Computed values

compound  space group  system  theory  remark  result  experimental value
SrSi2  R-3m  (11-20) surface, 7.8 Å film  DFT (PBEsol)  -  vacuum work function 2.96 eV  -
In2Ga2As3N  Pm, no. 6  -  DFT (PBEsol)  -  average bond length from N to its 4 closest atoms 2.139 Å; average bond length from As to its 4 closest atoms 2.532 Å  -
Ge2BiSb3Te8  Pm, no. 6  -  DFT (r2SCAN)  -  average bond length from Ge to its 6 closest atoms 2.997 Å  -
Pb3S2Se  P-3m1, no. 164  (10-10) surface plane, 3.7 Å film  RPBE  -  ionization potential 4.15 eV  -
MgZn2Te3  Cm, no. 8  neutral Mg vacancy (site 1 of 2), 36-atom cell, from the pure elements  DFT (r2SCAN)  -  formation enthalpy 3.81 eV  -
alpha-MgH2  -  (1 0 0) surface plane, 13.5 Å film  HSE06@PBE  -  computed energy gap 4.50 eV  -
Ga2C3N6  R-3c, no. 167  -  DFT (PBEsol)  -  average electronic part of the relative permittivity 4.610; direction-averaged n(0) 2.147  -
M'-YTaO4  P2/c, no. 13  -  DFT (PBE)  -  computed energy gap 4.07 eV  optical gap = 5.1 eV (at an unstated temperature, from absorption and luminescence, on a powder)
KSrNbPO6  F-43m, no. 216  Ta atom occupying a Nb lattice site, 1 in 4  MACE-MPA-0 (machine-learned potential)  -  substitution energy -0.77 eV  -
ordered Ga0.2Al0.8P0.6As0.4  R3m, no. 160  -  DFT (PBEsol)  -  orientationally averaged effective hole mass (harmonic average) 0.264 m_e; modulus of rigidity (Hill average) 44.09 GPa; E_Hill 111.8 GPa; elastic stiffness constant C11 148.3 GPa; elastic stiffness constant C12 51.64 GPa  -
pyrolusite (MnO2)  -  neutral O vacancy, 24-atom cell  DFT (PBEsol)  -  average displacement of first-nearest-neighbor atoms away from the defect site 0.089 Å; largest displacement of a host atom 0.146 Å  -
Y2C  -  thin (11-20)-oriented layer, about 7 Å thick  DFT (PBEsol)  -  DOS near EF (about ±0.2 eV) 0.915 states/eV per atom  -
La3AgGeS7  P6_3, no. 173  -  DFT (r2SCAN)  -  volume 23.3 A^3/atom  -
C11b WSi2  -  (0 0 1) surface plane, 15.6 Å film  r2SCAN+SOC  -  vacuum work function 4.63 eV  WSi2 (I4/mmm): work function = 4.62 eV
PdNi  R-3m, no. 166  (11-20) surface plane, 5.3 Å film  DFT (PBEsol)  -  surface energy 2.11 J m⁻²  -
SiO2  P6422  -  DFT (PBE)  doubtful  orientationally averaged effective hole mass (harmonic average) 2.843 m_e  -